Calculated properties

Compound & Space group & System & Theory & Remark & Result & expt. \\
\hline
Ba2N2Cl & C2/c & - & HISS & - & mean atomic volume 23.4 Å³/atom & - \\
SrPt2ZnMg & I-4m2 & - & PET-OMAD-S (machine-learned potential) & - & elastic stiffness coefficient c44 30.75 GPa; Hill-averaged Poisson ratio 0.353; longitudinal acoustic velocity (polycrystalline average) 3.628 km s⁻¹; polycrystalline shear wave velocity 1.728 km s⁻¹; elastic-constant Debye temperature T_D 213.0 K & - \\
ordered In₀.₅Al₀.₅Sb₀.₂₅As₀.₇₅ & Cm & - & PET-OMat-S+D3(BJ) (machine-learned potential) & - & compression modulus 58 GPa & - \\
RuAsSe & P2₁/c & - & DFT-PBEsol & - & elastic-constant Debye temperature T_D 444.8 K & - \\
YNi₃ZnAl & P2/m & at the lattice parameters of CaNi₃ZnAl & DFT-r2SCAN & - & total EPC strength λ 0.319; electron mean free path λ (300 K) 7.789 nm & - \\
AgH3N3C3O3Cl & R3m & - & HISS & - & calculated lowest direct band-gap energy E_dir 6.403 eV & - \\
Ti₂Sn₃S₇Se₃ & P3m1 & uniaxially strained by -1.5% along [11-20] & rVV10 & - & cell parameter a 3.675 Å; length of lattice vector c 29.68 Å; D_calc 4.409 g/cm³; maximum first-shell bond length around sulfur 2.616 Å; average lateral strain 0.427 % & - \\
NaSr₂LaSe₄ & P2/m & biaxially strained by -1% in the (001) plane & DFT-r2SCAN & - & mean atomic volume 29.2 Å³/atom & - \\
Al3PAs2 & Imm2 & at 2 GPa & DFT-HSE06 & - & calculated energy band gap 2.08 eV & - \\
BaZn₂GeSi & I4mm & - & DFT-r2SCAN & - & mean atomic volume 21.0 Å³/atom & - \\
ordered Cd₀.₅Hg₀.₅Se & Cm & - & PBEsol+D3 & - & mean atomic volume 27.2 Å³/atom & - \\
SrHg₂Si₂ & I4/mmm & - & DFT-r2SCAN & - & mean atomic volume 23.3 Å³/atom & - \\
Cl & Cmce & at 8 gigapascals & HSE06+D3 & - & mean atomic volume 20.2 Å³/atom & Cl (Cmce) at ambient pressure: volume 29.05 Å³/atom (diffraction) \\
RbBaP & F-43m & - & RPA@r²SCAN & - & formation energy per atom -0.76 eV atom⁻¹ & - \\
KMg₂InSe₂S₂ & Fmm2 & - & DFT-r2SCAN & doubtful & hole effective mass m_h* harmonically averaged over directions 1.195 m_0 & - \\
ordered Zn₀.₇₅Cd₀.₂₅As₂ & P-3m1 & - & r²SCAN+rVV10 & doubtful & N(E) within ~0.4 eV of E_F 0.386 states/eV per atom & - \\
Ti₃ZnGa₃Ge₂ & P-62m & - & DFT-PBEsol & doubtful & electron-phonon resistivity at 300 K 80.4 micro-ohm cm & - \\
VPd₂Au & P4/mmm & at the lattice parameters of VPd₂Cu & PBEsol+DMFT & - & largest lasting magnetic moment of any d shell in the paramagnetic regime 0.607 Bohr magnetons; largest unscreened (instantaneous) d-shell local moment 2.023 Bohr magnetons; quasiparticle mass enhancement 1.408 & - \\
TiNb₆Ga & Amm2 & - & r²SCAN+SOC & - & N(E) within ~0.2 eV of E_F 1.068 states/eV per atom & - \\
Ta₂Nb₃V & R-3m & - & DFT-PBEsol & - & mean atomic volume 17.2 Å³/atom & - \\
Mg2SnGeO6 & R3 & - & rigid-ion Morse (force field) & - & G_VRH 78.98 GPa; Hill Young's modulus E_H 204.3 GPa; highest phonon frequency at q = 0 for the cell used in the calculation 805.1 cm^-1; Hill-averaged Poisson ratio 0.294; longitudinal acoustic velocity (polycrystalline average) 7.188 km s⁻¹; polycrystalline shear wave velocity 3.885 km s⁻¹ & - \\
HfMn₃P₂ & I4mm & - & MACE-MPA-0 (machine-learned potential) & - & formation energy per atom -0.67 eV atom⁻¹ & - \\
In₅Ga₂As₃P₄ & R3m & - & DFT-PBEsol & - & lowest zone-center optical phonon frequency (negative if imaginary) 28.16 cm^-1; mean phonon thermal conductivity κ_ph at a temperature of 300 K 16.19 W/m-K; lattice thermal conductivity κ_⊥ (normal to c) at room temperature 17.82 W/m-K; lattice thermal conductivity (κ_xx + κ_yy + κ_zz)/3 at room temperature with one isotope per element 16.27 W/m-K & - \\
Cu₃Al & P6₃/mmc & - & DFT-r2SCAN & - & formation energy per atom -0.20 eV atom⁻¹ & Cu3Al (phase not stated): formation enthalpy -16.8 kcal/mol (298 K) \\